| Formula | Space group | System | Method | Remark | Result | experiment |
|---|---|---|---|---|---|---|
| MnMoO$_4$ | P4/nbm | - | r2SCAN | not the ground state | computed bandgap energy 1.0 eV | - |
| ZrRu$_3$N$_4$ | Cmmm | at 3 GPa | r2SCAN | - | electronic DOS in a window of about ±0.2 eV centered on the Fermi energy 0.857 states/eV per atom | - |
| V$_2$Sn | Cmcm | on the lattice of V2Al | LDA | - | electronic DOS in a window of about ±0.2 eV centered on the Fermi energy 0.606 states/eV per atom | - |
| Nb$_3$Al$_4$ | I4/mmm | - | PET-OMat-S (machine-learned potential) | - | C11 111.7 GPa; C12 134.3 GPa; C13 99.53 GPa; C33 158.7 GPa; C44 62.80 GPa | - |
| Zr4Mo4SiGe3 | Pm | - | vdW-DF2 | - | electronic DOS in a window of about ±0.4 eV centered on the Fermi energy 0.491 states/eV per atom | - |
| rutile MgF$_2$ | - | -1% biaxial strain in the (001) plane | optB88-vdW | - | volume per atom 11 Å³/atom | unstrained MgF2 (P42/mnm): volume 10.87 Å³/atom (diffraction) |
| TaCo | P4/mmm | on the lattice of TaPd | PBEsol | - | electronic DOS in a window of about ±0.2 eV centered on the Fermi energy 1.332 states/eV per atom; mean Fermi speed 3.785 10⁵ m/s; C11 255.2 GPa; C12 70.64 GPa; C13 80.58 GPa; C33 122.0 GPa | - |
| AgNi$_2$AlTe$_4$ | I$\bar{4}$2m | on the lattice of AgZn2AlTe4 | r2SCAN | - | C33 45.10 GPa; C44 19.12 GPa; Poisson's ratio (Voigt–Reuss–Hill average) 0.302; isotropic aggregate V$_P$ 3.159 km/s; v$_t$ (polycrystal) 1.681 km/s; Debye temperature (elastic) 180.7 K | - |
| V$_2$Pt$_2$S$_6$TeSe | P1 | spins alternating (001) planes | r2SCAN+D3(BJ) | - | mass density 6.266 g/cc; average nearest-neighbor distance ⟨d$_{NN}$⟩ 2.361 Å | - |
| Hf3Sb4 | I4/mmm | - | PET-OMAD-S (machine-learned potential) | - | C44 62.71 GPa; Poisson's ratio (Voigt–Reuss–Hill average) 0.234; isotropic aggregate V$_P$ 3.849 km/s; v$_t$ (polycrystal) 2.267 km/s; Debye temperature (elastic) 265.9 K | - |
| Mn2WMgB4 | Pmmm, No. 47 | constrained to the MgCrMn2B4 lattice | PBEsol+DMFT | - | largest persistent d-electron local moment in the paramagnet 0.485 μ_B; largest instantaneous d-shell moment m$_{inst}$ 1.929 μ_B; mass enhancement m*/m 1.536 | - |
| Cu$_2$NbVO$_6$ | R3 | -1.5% uniaxial strain along [0001] | PBEsol | doubtful | hole eff. mass (directional harmonic avg.) 2.614 mₑ | - |